Computed values

r²SCAN run on YZnPb intermetallic in P6₃/mmc, No. 194, -2.25% (112̄0) biaxial strain finished: a-axis length = 4.469 Å, length of lattice vector c = 15.92 Å, mass density = 8.560 g/cc, average nearest-neighbor distance = 2.808 Å, minimum first-shell coordination distance d_min of Zn = 2.695 Å, maximum distance from Zn to its first-shell neighbors = 2.946 Å
GGA-PBEsol run on Co₂Ni₃Pd₃ intermetallic in P2/m, No. 10 finished: a-axis length = 4.399 Å, lattice parameter b = 2.613 Å, length of lattice vector c = 8.608 Å, mass density = 10.53 g/cc, average nearest-neighbor distance = 2.514 Å, β (conventional cell) = 102.1 °
r²SCAN run on AuCuIn₂Bi₄ intermetallic in P3m1, No. 156, -0.5% (0001) biaxial strain finished: a-axis length = 4.505 Å, length of lattice vector c = 12.47 Å, mass density = 10.05 g/cc, average nearest-neighbor distance = 2.927 Å, minimum first-shell coordination distance d_min of In = 2.933 Å, maximum distance from In to its first-shell neighbors = 3.506 Å
HSE06+D3 run on C₈H₈O₂Te₂ in P1̄, No. 2, +0.5% (001) biaxial strain finished: a-axis length = 4.108 Å, lattice parameter b = 5.957 Å, length of lattice vector c = 10.46 Å, mass density = 2.603 g/cc, average nearest-neighbor distance = 1.240 Å, minimum first-shell coordination distance d_min of Te = 2.066 Å
r²SCAN run on 15R-SiC in R3m finished: a-axis length = 3.077 Å, length of lattice vector c = 37.77 Å, mass density = 3.225 g/cc, average nearest-neighbor distance = 1.884 Å, minimum first-shell coordination distance d_min of Si = 1.883 Å, maximum distance from Si to its first-shell neighbors = 1.894 Å [measured: a = 3.08, c = 37.82 Å (15R), density = 3.21 g/cm³ (15R)]
HSE06+D3 run on β-acetonitrile (C₂H₃N), external pressure of 3 GPa finished: a-axis length = 5.577 Å, lattice parameter b = 4.949 Å, length of lattice vector c = 7.322 Å, mass density = 1.349 g/cc, average nearest-neighbor distance = 1.110 Å, minimum first-shell coordination distance d_min of N = 1.154 Å [measured: C2H3N (Cmc21): a = 6.187, b = 5.282, c = 7.887 Å (206 K, diffraction, on the paper's own axes)]
r²SCAN run on Ba₂PbZr₃O₉ (barium lead zirconium oxide) in C2, No. 5 finished: a-axis length = 10.27 Å, lattice parameter b = 5.967 Å, length of lattice vector c = 7.263 Å, mass density = 6.713 g/cc, average nearest-neighbor distance = 2.197 Å, β (conventional cell) = 90.09 °
r²SCAN run on LaNiCuSi₂ (lanthanum nickel copper silicide) in P4/nmm, No. 129, +1.5% (001) biaxial strain finished: a-axis length = 4.176 Å, length of lattice vector c = 9.613 Å, mass density = 6.285 g/cc, average nearest-neighbor distance = 2.547 Å, minimum first-shell coordination distance d_min of Cu = 2.467 Å, maximum distance from Cu to its first-shell neighbors = 2.467 Å